DFT results

DFT (r2SCAN) predicts that the (001) surface of tetragonal AuWTa (space group P4/mmm, tetragonal) has a surface energy of 1.73 J/m².
r2SCAN+rVV10 predicts that CsMgBi (space group P4/nmm) has a shear modulus of 11 GPa and a Young's modulus of 28 GPa.
DFT (r2SCAN) predicts that BaCr4S7 (space group P21/c) has a largest atomic moment of 2.69 μB, a magnetisation of 0.00 T and a lead of parallel spins over the best other order of -46 meV per magnetic atom.
a hybrid's calculation of manganese's light (HSE06 ΔSCF on r2SCAN+U's structure, scaled to measurement) predicts that rhombohedral CaK4F6 (space group R-3c, rhombohedral) has an energy of Mn²⁺'s emission of 2.01 eV.